* B20 manganese silicide: MACE-MPA-0 (machine-learned potential) cell volume per atom 11.8 Å³/atom; vs expt.: volume = 11.82 Å³/atom (diffraction)
* MoAl5 [P6322], -2% [0001] uniaxial strain: r2SCAN meta-GGA cell volume per atom 14.9 Å³/atom; vs expt.: unstrained MoAl5 (P6322): volume = 15.43 Å³/atom (diffraction)
* PrBi2O4I [P4/mmm], 4 GPa: DFT (PBEsol) cell volume per atom 17.5 Å³/atom; vs expt.: PrBi2O4I (P4/mmm) at ambient pressure: volume = 18.94 Å³/atom (diffraction)
* CuGaW2O8 [C2/c], -1% biaxial strain in the (100) plane: r2SCAN meta-GGA cell volume per atom 10.7 Å³/atom
* Al3Sb2Bi [I-4m2]: PET-OMat-S (machine-learned potential) cell volume per atom 31.3 Å³/atom
* antifluorite Mg2Sn [Fm-3m]: DFT-LDA cell volume per atom 24.6 Å³/atom; vs expt.: volume = 25.73 Å³/atom (diffraction)
* YErV2O8 [I-4], -1.5% biaxial strain in the (001) plane: DFT (PBEsol) cell volume per atom 11.4 Å³/atom
* ordered Mg0.5Zn0.5Te [P3m1]: WC cell volume per atom 30.6 Å³/atom
* ordered InP0.25As0.75 [Cm]: DFT (PBE) cell volume per atom 28.8 Å³/atom
* VTaO4 [Cmc21], 10 GPa: r2SCAN meta-GGA cell volume per atom 11.3 Å³/atom
* HfZr4V2N7 [Cm], under biaxial strain of +2% in the (001) plane: DFT (PBEsol) cell volume per atom 11.2 Å³/atom
* cubic barium zirconium oxide [Pm-3m]: DFT (PBE) cell volume per atom 15.1 Å³/atom; vs expt.: volume = 14.73 Å³/atom (diffraction)
* beta-potassium bismuth disulfide: revPBE cell volume per atom 29.0 Å³/atom; vs expt.: volume = 27.18 Å³/atom (293 K, diffraction)
* Pb3Zn2S3Se2 [R3m]: DFT (PBEsol) cell volume per atom 28.6 Å³/atom
* AuIn2Sn2 [Aea2], +1.5% biaxial strain in the (001) plane: MACE-MPA-0 (machine-learned potential) cell volume per atom 26.0 Å³/atom
* ordered CdSe0.25Te0.75 [P3m1]: DFT (PBE) cell volume per atom 34.6 Å³/atom
* ScGe2SbTe5 [P3m1]: DFT-LDA cell volume per atom 27.2 Å³/atom
* Sc2In2Al3N7 [R3m], under biaxial strain of -3% in the (0001) plane: r2SCAN meta-GGA cell volume per atom 9.9 Å³/atom
* Co4S5F3 [Imm2]: DFT (PBE) cell volume per atom 14.1 Å³/atom
* HfZr2O6 [P-3m1], 4 GPa: DFT (PBE) cell volume per atom 10.9 Å³/atom
* AlTaO4 [P-4m2]: DFT (PBEsol) cell volume per atom 9.8 Å³/atom; vs expt.: AlTaO4 (C2/m): volume = 11.73 Å³/atom (diffraction)
* cubic ceric oxide, +1% [110] uniaxial strain: PBE+D3(BJ) cell volume per atom 13.5 Å³/atom; vs expt.: unstrained CeO2 (Fm-3m): volume = 13.20 Å³/atom (diffraction)
* h-tungstia [P6/mmm], 6 GPa: DFT (PBEsol) cell volume per atom 14.6 Å³/atom; vs expt.: WO3 (P6/mmm) at ambient pressure: volume = 14.99 Å³/atom (diffraction)
* Cs4ClBr3 [Cmmm], -0.5% biaxial strain in the (001) plane: DFT (PBE) cell volume per atom 40.6 Å³/atom